{"formula": "VMoGe4", "sg": "Pmc2_1", "xc": "PBEsol", "D(E) averaged from about 0.4 eV below to about 0.4 eV above EF [states/eV per atom]": 0.444}
{"formula": "TaAs", "sg": "I41md", "xc": "SCAN", "remark": "doubtful: it includes the strain energy of another functional's geometry", "formation enthalpy [eV per atom]": -0.58}
{"formula": "Zr2MoRh3", "sg": "R-3m", "case": "(0001) in-plane biaxial strain of -1.5%", "xc": "PBE", "unit cell dimension a [angstrom]": 5.265, "unit-cell edge length c [angstrom]": 12.55, "ρ_calc [g/cc]": 9.709, "avg. NN distance rNN [angstrom]": 2.723, "shortest Zr–neighbor distance in the first coordination shell [angstrom]": 2.998, "longest Zr–neighbour distance in the first coordination sphere [angstrom]": 3.197}
{"formula": "Cu2Te", "sg": "Fm-3m", "xc": "PBE", "volume per atom [Å^3/atom]": 19.6}
{"formula": "ordered InAl0.5Ga0.5O3", "sg": "Cm", "xc": "PBE", "unit cell dimension a [angstrom]": 12.72, "unit-cell parameter b [angstrom]": 3.223, "unit-cell edge length c [angstrom]": 6.078, "ρ_calc [g/cc]": 5.732, "avg. NN distance rNN [angstrom]": 1.942, "interaxial angle β in the conventional cell [°]": 100.9}
{"formula": "CsKAgGaCl6", "sg": "P4_2/mmc", "xc": "PET-OMat-S (machine-learned potential)", "modulus of rigidity (Hill average) [GPa]": 9.23, "Hill-averaged Young's modulus [GPa]": 24.29, "c11 [GPa]": 28.47, "c12 [GPa]": 14.43, "c13 [GPa]": 16.98, "c33 [GPa]": 52.94}
{"formula": "Mn3GaN", "sg": "Pm-3m", "experiment": "volume = 11.85 Å³/atom (diffraction)", "xc": "PBEsol", "volume per atom [Å^3/atom]": 10.3}
{"formula": "ScMnNi4In2", "sg": "R-3m", "case": "-0.75% biaxial strain in the (0001) plane", "xc": "PBE", "volume per atom [Å^3/atom]": 14.6}
{"formula": "β-TaNO", "case": "-3.6% uniaxial deformation along [001]", "xc": "PBE", "E(ε) − E(0) [meV/atom]": 18.00, "axial stress under uniaxial loading (tensile positive) [GPa]": -14.06}
{"formula": "YInN2", "sg": "P4/nmm", "case": "(001) in-plane biaxial strain of +1.5%", "xc": "PBE", "relative change in the (001) interplanar spacing [%]": -1.124}
{"formula": "NaSnP", "sg": "P4/nmm", "case": "on the lattice of NaZnP", "xc": "PBEsol", "D(E) averaged from about 0.2 eV below to about 0.2 eV above EF [states/eV per atom]": 0.661}
{"formula": "Cs2RbBr3", "sg": "I4/mmm", "xc": "HSE06@PBE", "computed Eg^dir [eV]": 5.301}
{"formula": "zinc-blende ZnS", "experiment": "band gap = 3.7 eV (zincblende, 300 K)", "xc": "GW (G0W0@PBE)", "computed Eg^dir [eV]": 3.103}
{"formula": "LuTaO4", "sg": "P-4m2", "case": "at 6 GPa", "xc": "GW (G0W0@PBE)", "remark": "doubtful: the step to a band edge, which was taken from another method's bands, may not hold here", "computed Eg^dir [eV]": 2.402}
{"formula": "Ta3WC4", "sg": "Pmmm", "xc": "revTPSS", "computed electronic band gap [eV]": 0.00}
{"formula": "ordered Si0.375Ge0.625", "sg": "P-43m", "xc": "GFN1-xTB (tight binding)", "volume per atom [Å^3/atom]": 23.4}
{"formula": "SnSi5C6", "sg": "Cm", "case": "(001)-plane biaxial strain: +2.4%, cell clamped out of plane", "xc": "r²SCAN", "remark": "doubtful", "electron effective mass [mₑ]": 0.30}
{"formula": "Ga2AsN", "sg": "P-4m2", "xc": "r²SCAN", "volume per atom [Å^3/atom]": 16.4}
{"formula": "TiWO5", "sg": "Amm2", "case": "+3% biaxial strain in the (010) plane, other dimensions held", "xc": "PBE", "remark": "doubtful: the cell's symmetry or starting geometry may have kept it from a lower structure", "D(E) averaged from about 0.2 eV below to about 0.2 eV above EF [states/eV per atom]": 0.084}
{"formula": "β-Nb2N", "sg": "P-31m", "case": "-1.2% biaxial strain in the (0001) plane", "xc": "LDA", "E(ε) − E(0) [meV/atom]": 5.874, "avg. in-plane stress (+ = tension) [GPa]": -5.739}
{"formula": "YNbO4", "sg": "P2/c", "experiment": "YNbO4 (C2/c): volume = 12.36 Å³/atom (diffraction)", "xc": "PBEsol", "volume per atom [Å^3/atom]": 12.0}
{"formula": "Sn4GeSi7", "sg": "Cm", "xc": "PET-OMat-S (machine-learned potential)", "formation enthalpy [eV per atom]": 0.18}
{"formula": "ZrTiSSe3", "sg": "P3m1", "case": "at 3 GPa", "xc": "rev-vdW-DF2", "volume per atom [Å^3/atom]": 21.0}
{"formula": "ordered AlAs0.5Sb0.5", "sg": "P-4m2", "xc": "SevenNet-0+D3(BJ) (machine-learned potential)", "formation enthalpy [eV per atom]": -0.25}